Calculated properties

| Crystal | Symmetry | Case | Method | Remark | Result | measured |
|---|---|---|---|---|---|---|
| PtCuAl₄ | I422 | In_Al, 1/16 substitution | PBEsol | - | density of states within about 0.4 eV of the Fermi level 0.355 states/eV per atom | - |
| CuZnAsBr | R3m | 2D form, layer count 4 | LDA | doubtful | work function 5.26 eV | - |
| ordered Sn₀.₅Ge₀.₅ | P3̄m1 | (101̄0) surface plane, 11.1 Å thick hydrogen-passivated film | r²SCAN+D3(BJ) | doubtful | density of states within about 0.2 eV of the Fermi level 0.051 states/eV per atom | - |
| W₂MoS₆ | - | Mo_S× (next to 2 Mo and 1 W) in a sheet, 27-atom supercell, elemental reference states | PBE | doubtful: it includes the strain energy of another functional's geometry | defect formation energy 5.29 eV | - |
| K₂AlF₅ | P4/mmm | - | RPBE | - | energy of formation -3.26 eV/atom | - |
| CaMg₂Sb₂ | P3̄m1 | (0001) surface plane, thickness t = 14.9 Å | PBEsol | - | electron affinity 2.80 eV | - |
| Zn₂Al₅ | C2/m | - | PBE | - | lattice constant a 9.447 Å; lattice constant b 2.883 Å; lattice constant c 8.372 Å; density 3.889 g/cm³; mean distance to the nearest neighbour 2.808 Å; β of the conventional cell 95.80 ° | - |
| HfVSe₄ | P2/m | 2D form, layer number N = 1 | PBE | doubtful: it includes the strain energy of another functional's geometry | energy of formation -0.96 eV/atom | - |
| Ge2Sn5Si | R3m | - | PBEsol | - | volume 29.7 Å³/atom | - |
| BeZnSe₂ | I4̄2d | (1 1 0) surface plane, thickness t = 7.8 Å | PBEsol+D3(BJ) | - | ionization energy 5.94 eV | - |
| Sc2AlN3 | Cmc21 | (100) surface, 5.3 Å film | PBEsol | - | electron affinity 2.05 eV | - |
| HfTe₂ | P3̄m1 | 2D form, layer count 4 | SCAN | - | theoretical band gap 0.00 eV | - |
| rutile VO2 | P42/mnm | - | rev-vdW-DF2 | - | net moment 0.33 μB/atom | - |
| V3SnO8 | Immm | - | AM05 | - | net moment 0.25 μB/atom | - |
| Ca₂SiCO₆ | R32 | Lu_Ca, 1/8 substitution | r2SCAN | - | lattice constant a 5.213 Å; lattice constant c 16.76 Å; mean distance from the doped site to its 6 nearest neighbours 2.254 Å; change in volume per atom -0.077 % | - |
| IrPt₂PdSi₄ | Pm | with +2% equibiaxial strain parallel to (001) in the ordered crystal's frame | PBE | - | lattice constant a 5.670 Å; lattice constant b 3.651 Å; lattice constant c 5.938 Å | - |
| Nb₆CN₂ | P3̄1m | - | WC | - | theoretical band gap 0.00 eV | - |
| Sc₃In | Pm3̄m | (1 1 1) surface plane, thickness t = 10.3 Å | LDA | doubtful: it includes the strain energy of another functional's geometry | surface energy 1.38 J/m2 | - |
| RuNi₂Si₆ | Immm | (0 0 1) surface plane, thickness t = 17.5 Å | r2SCAN | - | work function 5.05 eV | - |
| ordered KAgSe₀.₅Te₀.₅ | P4mm | Vac_K× (next to 4 Ag, 4 Se and 1 Te), 24-atom supercell, elemental reference states | PET-MAD-S 1.6 (machine-learned potential) | - | defect formation energy 2.39 eV | - |
| HfGeZrTiO₈ | P2 | - | PBEsol | - | bulk modulus 188 GPa | - |
| ordered Cd₀.₇₅Hg₀.₂₅Se₀.₂₅Te₀.₇₅ | R3m | (112̄0) surface plane, thickness t = 11.3 Å | PBE | - | electron affinity 3.88 eV | - |
| EuGe2-type CaSi₂ | - | (112̄0) surface plane, thickness t = 11.6 Å | LDA (VWN) | - | density of states within about 0.2 eV of the Fermi level 0.225 states/eV per atom | - |
| α-GeSe | Pnma | sheet, 1 layer | rev-vdW-DF2 | doubtful | cleavage energy 0.46 J/m2 | - |
| ordered Ge₀.₅Si₀.₅O₂ | P2₁ | - | PBEsol | - | lattice constant a 4.976 Å; lattice constant b 5.012 Å; lattice constant c 7.020 Å | - |
| Si | - | As_Si, 1/54 substitution | PBEsol | - | lattice constant a 5.435 Å; mean distance from the doped site to its 4 nearest neighbours 2.426 Å; change in volume per atom -0.005 % | - |
| Ca₃NbO₄ | Pm3̄m | - | PBEsol | - | density of states within about 0.4 eV of the Fermi level 0.391 states/eV per atom | - |
| ordered GaSe₀.₅S₀.₅ | P6₃mc | 2D form, layer count 3 | HSE06@PBE | - | theoretical band gap 2.13 eV | - |
| CaBe₂Ge₂ | P4/nmm | (1 0 0) surface plane, thickness t = 8.1 Å | PBEsol+D3(BJ) | doubtful: it includes the strain energy of another functional's geometry | surface energy 1.46 J/m2 | - |
| NbMoSe₄ | Cm | - | PBE+D3(BJ) | - | volume 20.0 Å³/atom | - |
| CaF2 | Fm-3m | neutral Ca vacancy, 24-atom cell, Ca-rich | PBEsol | - | defect formation energy 13.96 eV | - |
| TaTe4 | P4/mcc | - | PBEsol | - | volume 28.5 Å³/atom | TaTe4 (P4cc): volume = 28.89 Å³/atom (diffraction) |